Simulation summary

We ran r2SCAN+rVV10 on CuYCaBr6 in C2, #5 and found that its ΔHf is -1.75 eV/atom.
When bismuth sulfide chloride (BiSCl) in P-3m1, #164 is calculated with r2SCAN+rVV10, the ΔHf is -0.78 eV/atom. Measurements on BiSCl (Pnma) find a formation enthalpy of -208 kJ/mol (give or take 0.023, at 298 K, from decomposition pressures).